tetragonal P₃Cl₁₄Br (I4/m, no. 87) by HSE06 hybrid DFT → computed Eg 2.82 eV
hexagonal LiZrPd₂ (P6₃/mmc, no. 194) by r2SCAN+SOC → computed Eg 0.00 eV
monoclinic Zr₂WTiTe₈ (C2/m, no. 12), ε_biax = -4.5% in the (100) plane, all other strains zero by r2SCAN+rVV10 → computed Eg 0.00 eV
BaAg2SnSe3Te (P1), -3% biaxial strain in the (001) plane, other dimensions held by HSE06 hybrid DFT → computed Eg 0.99 eV
tetragonal BaMoO₄ by GW (G0W0 from HSE06) → computed Eg 6.96 eV [experiment: band gap = 4.43 eV (Urbach fit of absorption edge)]
orthorhombic BaSi2 (Pnma) by GW (G0W0 from r2SCAN) → computed Eg 1.46 eV [experiment: band gap = 1.3 eV (orthorhombic, BaSi2 type, 300 K, indirect; one of two listed values)]
triclinic C₆H₆BIO₂ (P1̄, no. 2), P = 1.5 GPa by DD-r2SCANH → computed Eg 5.46 eV
orthorhombic InVO₄ (Cmcm, no. 63), (001) in-plane biaxial strain of +3% by DD-r2SCANH → computed Eg 5.90 eV
MoAu8 (I4/mmm) by PBEsol+DMFT → computed Eg 0.00 eV
Hf2RuPdP2 (I-42d) by r2SCAN meta-GGA → computed Eg 1.00 eV
rhombohedral CB₄Cl₆O (R3m, no. 160), P = 1.5 GPa by rVV10 → computed Eg 3.87 eV
triclinic MnGe₂O₅ (P1̄, no. 2) by GW (G0W0 from HSE06) (remark: not the ground state) → computed Eg 3.89 eV
trigonal WSSe (P3m1, no. 156), 20% unlike-species pairs, P3m1 ordering by HSE06+D3 → computed Eg 1.35 eV [experiment: WSSe (R3m): optical gap = 1.77 eV (film, 1 layer, 295 K, micro-photoluminescence peak)]
Hf3Ti2In3 (Immm) by HSEsol+SOC → computed Eg 0.00 eV
monoclinic ordered Hf₀.₅Zr₀.₅S₁.₂₅Se₀.₇₅ (Pm, no. 6), +4.5% shear, axes [100] and [010] by HSE06+D3(BJ) → computed Eg 1.09 eV
tetragonal BaZrPb₂O₆ (P4mm, no. 99) by HSE06 hybrid DFT → computed Eg 1.48 eV